First-principles data

Q: What does DFT (PBE) give for O9 Te2 V2 [#43] (-1% biaxial strain in the (001) plane)?
A: The theoretical bandgap is 2.22 eV.
Experiment gives O9 Te2 V2 (Fdd2) an optical gap of 2.0 eV (roughly, from the cutoff near 620 nm, at an unstated temperature, by optical transmission, on a single crystal).

Task: estimate the DFT (PBE) result for cubic perovskite BaRuO₃ [#221].
Answer: single-crystal elastic constant C44 85.39 GPa, polycrystalline Poisson's ratio ν (Hill average) 0.262, longitudinal sound speed in the polycrystalline material 6.039 km s⁻¹, speed of sound (shear waves, polycrystal) 3.429 km s⁻¹ and elastic Debye temperature θD 478.4 K

Task: estimate the GFN1-xTB (tight binding) result for C1 Ge5 Si10 [#1].
Answer: volume per atom 21.4 A^3/atom

Task: estimate the DFT (PBE) result for WMo2ReS8 [P3m1] (+0.5% biaxial strain in the (0001) plane).
Answer: net spin moment 0.03 μB per atom

Q: What does PET-MAD-S 1.6 (machine-learned potential) give for SnSi5 [I-4m2] (on the lattice of GeSi5) (remark: without LO-TO splitting)?
A: The maximum zone-center phonon frequency (no LO-TO splitting) is 537 cm-1.

Task: estimate the DFT (r2SCAN) result for As3 Ga4 Sb1 [#25].
Answer: compression modulus 67 GPa

Q: What does DFT (r2SCAN) give for Al4 N1 P3 [#215]?
A: The single-crystal elastic constant C44 is 81.15 GPa, the polycrystalline Poisson's ratio ν (Hill average) is 0.257, the Vickers hardness (empirical model) is 9.545 GPa, the longitudinal sound speed in the polycrystalline material is 8.678 km s⁻¹, the speed of sound (shear waves, polycrystal) is 4.962 km s⁻¹ and the elastic Debye temperature θD is 633.8 K.

Task: estimate the DFT (PBEsol) result for P1 Sb1 Sr3 [#25] (remark: doubtful: the gap is so narrow that the bands may be inverted).
Answer: effective mass of electrons 0.28 m₀

Q: What does Stillinger-Weber (force field) give for Cd₄HgS₅ (cadmium mercury sulfide) [#44] (+2% biaxial strain in the (001) plane)?
A: The strain energy is 6.708 meV/atom and the mean in-plane stress (negative in compression) is 2.114 GPa.

Task: estimate the PET-OMAD-S (machine-learned potential) result for Ge1 Hf1 Si1 Ti1 [#47].
Answer: enthalpy of formation -0.52 eV per atom

Q: What does DFT (PBE) give for Br1 Cl1 In1 Tl1 [#99] (+2% uniaxial strain along [001]) (remark: doubtful)?
A: The effective mass of electrons is 0.25 m₀.

Task: estimate the HSE06@PBE result for a two-dimensional crystal of O3 Si1 Sn1.
Answer: theoretical bandgap 4.70 eV

Task: estimate the AM05 result for Au1 B1 Br1 N1 [#156] (on the lattice of AuBNCl).
Answer: Fermi velocity averaged over the Fermi surface 2.025 10⁵ m/s

Task: estimate the DFT (PBEsol) result for Ge3 N8 Si3 [#146] (remark: doubtful).
Answer: mh* (harmonic average over directions) 1.486 m₀

Task: estimate the RPBE result for Ge1 Si3 Ti1 V1 [#5] (+1.6% uniaxial strain along [001]).
Answer: average DOS within approximately ±0.2 eV of the Fermi level 0.351 states/eV per atom

Q: What does DFT (PBEsol) give for ScHfMo₂Ga₂ intermetallic [#38]?
A: The lattice parameter a is 8.658 Å, the b lattice parameter is 5.231 Å, the cell length c is 9.081 Å, the calculated density is 8.961 g/cm3, the nearest-neighbor distance averaged over all atoms is 2.715 Å and the minimum first-shell distance around Mo is 2.487 Å.

Q: What does CHGNet 0.3.0 (machine-learned potential) give for cubic BaZrO₃ (+1.5% biaxial strain in the (001) plane)?
A: The strain energy is 6.686 meV/atom and the mean in-plane stress (negative in compression) is 4.408 GPa.

Task: estimate the DFT (PBEsol) result for cubic perovskite PbMoO3 [Pm-3m].
Answer: enthalpy of formation -1.65 eV per atom

Task: estimate the DFT (PBE) result for NiCu₄Al₂ intermetallic [#160].
Answer: average DOS within approximately ±0.2 eV of the Fermi level 0.394 states/eV per atom

Task: estimate the optB88-vdW result for Cu6 Se1 Te5 [#156] (at 1.5 GPa).
Answer: volume per atom 24.0 A^3/atom

Q: What does SevenNet-0 (machine-learned potential) give for LaBiAl₂O₆ (lanthanum bismuth aluminum oxide) [#164]?
A: The enthalpy of formation is -2.54 eV per atom.

Task: estimate the DFT (PBEsol) result for AgAlO₂ (silver aluminum oxide) [#166].
Answer: calculated density 6.676 g/cm3, nearest-neighbor distance averaged over all atoms 2.079 Å, lattice parameter a 2.859 Å, cell length c 17.59 Å and Ag-site bond length averaged over the 12 nearest neighbours 2.707 Å
In experiments on it, a = 2.89, c = 18.27 Å (3-layer polytype, powder).

Q: What does PET-OMat-S (machine-learned potential) give for MnFeCo2Ni4 [Pmm2] (+4.5% shear strain between [010] and [001])?
A: The strain energy is 9.223 meV/atom and the shearing stress is 5.926 GPa.

Task: estimate the PBE+U result for EuCoNiBi2 [P4/nmm].
Answer: lattice parameter a 4.698 Å and cell length c 10.21 Å

Q: What does PBE+U give for Na₄TiCrO₆ (sodium titanium chromium oxide) [#15]?
A: The net spin moment is 0.17 μB per atom.

Task: estimate the PBEsol0 result for AlInGa2O6 [R3] (on the lattice of ScInGa2O6).
Answer: theoretical smallest valence-to-conduction band gap at the same k-point 4.533 eV

Task: estimate the LAK result for Hf₂ZrWC₄ (hafnium zirconium tungsten carbide) [#12].
Answer: average DOS within approximately ±0.2 eV of the Fermi level 0.277 states/eV per atom

Q: What does DFT (r2SCAN) give for I1 Mn2 P1 [#8] (remark: doubtful: it includes the strain energy of another functional's geometry)?
A: The enthalpy of formation is -0.58 eV per atom.

Q: What does DFT (PBE) give for Hf3Ti4N7 [R-3m] (at 16 GPa)?
A: The volume change is -5.215 %.

Task: estimate the PET-OMAD-S (machine-learned potential) result for Br5 Cl5 Cs2 Sn4 [#8] (-1.2% uniaxial strain along [100]).
Answer: volume per atom 31.2 A^3/atom

Task: estimate the PBEsol0 result for Hf1 S2 Se2 Sn1 [#156].
Answer: theoretical bandgap 2.04 eV

Task: estimate the GLLB-SC result for Ga1 P1 Se4 [#82] (-2.4% biaxial strain in the (001) plane).
Answer: mh* (harmonic average over directions) 0.738 m₀